formula, space group, system, lab value, method, remark, result
Ag2RhBr6, "P-31m, trigonal", -, -, mBEEF, -, calculated E_gap 0.00 eV
β1-Cu3Al, "Fm-3m, cubic", "substitutional Mg on the Cu site (Mg(Cu)) (next to 4 Al and 4 Cu), 1-in-24 replacement", -, PBEsol, -, substitution energy 0.71 eV
Ga4SeS3Te2, "Cm, monoclinic", -, -, PBEsol, -, shear modulus (VRH average) 18.99 GPa; polycrystalline Young's modulus (Hill) 46.13 GPa; highest phonon frequency at q = 0 for the cell used in the calculation 363.2 cm⁻¹; ΔH_mix relative to Ga2Se2Te (I41md) and Ga2S2Te (I41md) 0.342 meV per atom; isotropic Poisson ratio (VRH) 0.214; longitudinal wave velocity of the polycrystalline aggregate 3.387 km s⁻¹
CdHg3Se2Te2, R3m, "(11-20) surface, 11.2 Å film", -, LDA, -, ionization potential (IP) 5.24 eV
YPd8Cu4, "C2/m, monoclinic", "neutral Pd vacancy defect (Vac(Pd)) (14-fold site), 26 atoms per supercell", -, r²SCAN, -, density of states within about 0.4 eV of the Fermi energy 0.723 states/eV per atom
(1 0 0)-oriented CsRbOsO4 surface, "I-4, tetragonal", film thickness 6.6 Å, -, mBEEF, -, CBM depth below vacuum 2.38 eV
Co2Ni6SiGe3, "Pm, monoclinic", "neutral Co vacancy defect (Vac(Co)) (next to 5 Ge and 8 Ni), 24 atoms per supercell", -, r²SCAN, -, density of states within about 0.4 eV of the Fermi energy 0.538 states/eV per atom
BaAg2Bi2, P4/nmm, -, -, HSE06, -, calculated E_gap 0.00 eV
InGa3TeSe3, "P3m1, trigonal", "substitutional I on the Te site (I(Te)), 1-in-4 replacement", -, r²SCAN+rVV10, doubtful: it includes the strain energy of another functional's geometry, substitution energy 0.67 eV
Lu3Au3Sb4, "I-43d, cubic", "substitutional Sc on the Lu site (Sc(Lu)), 1-in-12 replacement", -, PET-OMAD-S (machine-learned potential), -, substitution energy 0.21 eV
Sr3Ag9In2, C2/m, "Al substituting for In, 1 in 4", -, LDA, -, density of states within about 0.4 eV of the Fermi energy 0.426 states/eV per atom
(1 0 0)-oriented Au2In surface, "Cmc21, orthorhombic", film thickness 8.8 Å, -, vdW-DF-cx, "doubtful: the cells may differ in a second way, such as a distortion that only some of them made, so their differences needn't come from the stated change", WF 4.33 eV
Ba3SrPt2O9, "P-3m1, trigonal", -, -, PBEsol, -, density of states within about 0.4 eV of the Fermi energy 0.620 states/eV per atom
Sc4Hf4Co3IrCu4, "P-43m, cubic", -, -, PET-OMat-S (machine-learned potential), -, formation energy -0.37 eV atom⁻¹
(1 0 0)-oriented Ta4W surface, "I4/m, tetragonal", film thickness 7.3 Å, -, rVV10, -, WF 4.25 eV
IrRhAl2, Fm-3m, "(110) surface, 8.4 Å film", -, BEEF-vdW, -, WF 5.15 eV
NaBeP, "P-6m2, hexagonal", -, -, LDA, doubtful: it includes the strain energy of another functional's geometry, formation energy -0.45 eV atom⁻¹
(0 1 0)-oriented In8GaBi2 surface, "Immm, orthorhombic", film thickness 8.0 Å, -, r²SCAN, -, WF 3.99 eV
Ga3P2As, "C2/m, monoclinic", "neutral P vacancy defect (Vac(P)) (next to 1 As and 3 Ga), 36 atoms per supercell", -, HSE06, -, calculated largest gap near E_F 0.759 eV; calculated electronic gap between occupied and empty levels 0.000 eV
TiBi, P4/nmm, -, -, r²SCAN+D3(BJ), -, formation energy -0.22 eV atom⁻¹
V2RhPt, "Cmmm, orthorhombic", "neutral vanadium antisite on the Pt site, vs. pure elements, 32 atoms/cell", -, HSE06, doubtful: it includes the strain energy of another functional's geometry, defect formation energy 1.82 eV
CaPt2Ga2, -, "(100) film, about 8 Å thick (on the ordered crystal's own axes)", -, PBEsol, -, WF 3.91 eV
Mg6YSc3Co4, "Cm, monoclinic", -, -, HSE06, -, formation energy 0.03 eV atom⁻¹
CaSe2O5, C2/c, -, CaSe2O5 (Pbca): volume = 14.98 Å³/atom (diffraction), HSE06, -, volume 16.6 Å³ per atom